First-principles data

1. Co2PtY5 (space group Fmmm), Fe on the Co site, substitution level 1/8: BLYP DOS near E_F (about ±0.4 eV) 0.926 states/eV per atom
2. As2Os3 (space group P-3m1): LDA DOS near E_F (about ±0.4 eV) 0.694 states/eV per atom
3. InNTi2 MAX phase, Cd on the In site, substitution level 1/8: PBEsol DOS near E_F (about ±0.4 eV) 0.519 states/eV per atom
4. CHf3Si (space group Cmcm), neutral C-site vacancy, 30 atoms per supercell: HSE06 DOS near E_F (about ±0.4 eV) 0.411 states/eV per atom
5. Sc6Se5S (space group C2/m), neutral S interstitial, 36-atom cell: MS-B86bl DOS near E_F (about ±0.4 eV) 0.405 states/eV per atom
6. MgSc2Si2 (space group P4/mbm), Nb substituting for Sc, 1 in 12: HSE06 DOS near E_F (about ±0.4 eV) 0.268 states/eV per atom
7. tetragonal perovskite O3RuSr (space group I4/mcm): r2SCAN+rVV10 DOS near E_F (about ±0.4 eV) 0.291 states/eV per atom, spin polarization near the Fermi level -78.51 %, largest local magnetic moment (spin contribution) 1.243 μ_B [experimental value: O3RuSr (Pnma): ordered moment 1.4 μB (for Ru, at a low temperature, by neutron diffraction, on a powder)]
8. Nb11W5 (space group Pm-3m), neutral C interstitial defect, 32 atoms per supercell: optB88-vdW DOS near E_F (about ±0.4 eV) 0.878 states/eV per atom
9. A15 PdV3, Mn on the Pd site, substitution level 1/8: PBEsol DOS near E_F (about ±0.4 eV) 1.214 states/eV per atom
10. AgF4Pt (space group Fmmm): rev-vdW-DF2 DOS near E_F (about ±0.4 eV) 1.063 states/eV per atom
11. ordered Ta1.5Nb0.5VC3 (space group P3m1): MS-PBEl DOS near E_F (about ±0.4 eV) 0.391 states/eV per atom
12. AlCTi3 (space group Cmcm), N on the C site, substitution level 1/6: LDA DOS near E_F (about ±0.4 eV) 0.713 states/eV per atom